Simulation summary

Compound  Symmetry  Case  Method  Remark  Longitudinal speed of sound in a polycrystal [km/s]  Transverse speed of sound in a polycrystal [km/s]  Elastic Debye temperature [K]  experiment
CInSc3  Pm-3m  same cell size and shape as Ti3InC  rev-vdW-DF2  -  8.232  4.791  639.2  -
Cu3Pt  Pm-3m  -  DFT-PBEsol  -  4.684  2.233  323.5  -
rock salt lead(II) selenide  Fm-3m  at 4 GPa  DFT-PBEsol  -  3.604  1.939  216.0  PbSe (Fm-3m) at ambient pressure: longitudinal speed of sound 3200 m/s (300 K, ultrasonic pulse-echo); PbSe (NaCl type, Fm-3m) at ambient pressure: transverse speed of sound 1760 m/s; PbSe (cubic, Fm-3m) at ambient pressure: Debye temperature 138 K (single crystal)
Ir2Sb  Fm-3m  -  MACE-MPA-0 (machine-learned potential)  -  4.080  1.900  241.6  -
Ge5C3  P-43m  -  PET-OMAD-S (machine-learned potential)  -  6.563  3.896  529.0  -
AuSb2  Pa-3  at 8 GPa  PET-OMAD-S (machine-learned potential)  -  3.874  1.625  192.8  AuSb2 (Pa-3) at ambient pressure: Debye temperature 152 K (from 197Au recoil-free fraction, Mössbauer recoil-free fraction)
rock salt rubidium fluoride  -  -  DFT-PBE  -  3.423  1.905  220.2  longitudinal speed of sound 3.416 km/s (rock salt, 295 K, Hill average of single-crystal constants, ultrasonic pulse), transverse speed of sound 1.82 km/s (rock salt, polycrystal), Debye temperature 228 K
β-HgS  F-43m  -  PET-OMAD-S (machine-learned potential)  -  3.175  1.347  154.4  HgS (cinnabar, P3121): longitudinal speed of sound 2.4 km/s, transverse speed of sound 1.27 km/s; HgS (phase not stated): Debye temperature 152 K (calorimetric, extrapolated to 0 K)
AlBP2  P3m1  -0.5% equibiaxial strain in (11-20)  DFT-PBEsol  -  8.866  5.222  689.0  -
rock salt lithium hydride  -  at 20 GPa  PET-OMAD-S (machine-learned potential)  -  15.80  9.007  1674  LiH (Fm-3m) at ambient pressure: longitudinal speed of sound 10.67 km/s (polycrystal, 298 K, 6Li isotope, ultrasound), transverse speed of sound 6.75 km/s (polycrystal, 298 K, 7Li isotope, ultrasound), Debye temperature 1190 K (calorimetric, 7LiH, low-temperature value)
MgO2Zn  R-3m  -1.6% [1-100] uniaxial strain  DFT-PBEsol  -  7.412  4.032  633.1  -
B1 potassium chloride  -  -  PET-OMAD-S (machine-learned potential)  -  3.899  2.194  232.9  longitudinal speed of sound 3.947 km/s (rock salt, single crystal, 298 K, Hill average of single-crystal elastic constants, ultrasonic pulse), transverse speed of sound 2.175 km/s (295 K, Voigt-Reuss-Hill average of measured elastic constants), Debye temperature 230 K (approximate)
B1 cadmium(II) oxide  -  at 8 GPa  DFT-PBEsol  -  5.469  2.527  366.0  CdO (NaCl structure, Fm-3m) at ambient pressure: Debye temperature 255 K (diffraction, divalent-ion scattering factors, X-ray Debye-Waller factors)
Sr2NH (strontium nitride hydride)  R-3m  +2.4% [11-20] uniaxial strain  DFT-PBEsol  -  4.523  2.756  337.1  -
zinc blende aluminium phosphide  F-43m  -  DFT (LDA)  -  7.960  4.400  536.2  Debye temperature 687 K (300 K)
BSc3Sn  Pm-3m  -  DFT-PBEsol  -  6.433  4.029  490.6  -
rock salt barium selenide  -  +1.5% equibiaxial strain in (001)  DFT-PBEsol  -  3.623  2.109  210.6  -
NaCl-type strontium telluride  -  +3.6% equibiaxial strain in (111)  DFT-PBEsol  -  3.455  2.047  201.9  -
zinc blende beryllium telluride  -  -  PET-OMAD-S (machine-learned potential)  -  4.625  2.741  322.0  -
niningerite (magnesium sulphide)  -  -  PET-OMAD-S (machine-learned potential)  -  7.296  4.482  568.8  -
rock salt lead(II) telluride  Fm-3m  at 2 GPa  PET-OMAD-S (machine-learned potential)  -  3.053  1.566  164.4  PbTe (Fm-3m) at ambient pressure: Debye temperature 130 K (calorimetric, average over 20-260 K); PbTe (NaCl type, Fm-3m) at ambient pressure: longitudinal speed of sound 2900 m/s, or 2.9 km/s, transverse speed of sound 1600 m/s, or 1.6 km/s
LiPdIn2  Fm-3m  -  PET-OMAD-S (machine-learned potential)  -  3.694  1.769  229.1  -
HfN4Zr3  Pm-3m  -  DFT-PBEsol  -  7.411  4.275  622.8  -
BInPSb  R3m  +3% equibiaxial strain in (0001)  DFT-PBEsol  -  4.828  2.892  337.3  -
AgAlCu  F-43m  -  SevenNet-0 (machine-learned potential)  -  4.203  1.369  178.8  -
Al2CoOs  P4/mmm  -  DFT-PBEsol  -  6.178  3.471  494.9  -
zinc blende indium(III) antimonide  -  -  PET-OMAD-S (machine-learned potential)  -  3.751  2.032  207.2  longitudinal speed of sound 3.59 km/s (293 K), transverse speed of sound 1.91 km/s (293 K), Debye temperature 200 K (zincblende, 0 K)
BeS2Zn  P3m1  -1% [0001] uniaxial strain  DFT-PBEsol  -  6.508  3.569  464.7  -
Li2CuSb  F-43m  -  PET-OMat-S (machine-learned potential)  -  4.190  2.341  308.5  -
3C-SiC  F-43m  +4.5% uniaxial strain along [111]  DFT-PBEsol  -  11.73  7.581  1123  unstrained SiC (3C, F-43m): Debye temperature 1200 K (quoted as acoustic-phonon Debye temperature, approximate); unstrained SiC (cubic, F-43m): longitudinal speed of sound 11.2 km/s; unstrained SiC (phase not stated): transverse speed of sound 7.27 km/s (approximate)
Al (aluminum)  Fm-3m  -  DFT-PBE  doubtful  6.453  3.161  414.8  longitudinal speed of sound 6300 m/s (mean value), transverse speed of sound 3111 m/s (isotropic, derived from tabulated elastic moduli), Debye temperature 420 K (approximate value)
rock salt calcium selenide  Fm-3m  +3% [001] uniaxial strain  DFT-PBEsol  -  4.890  2.941  328.0  -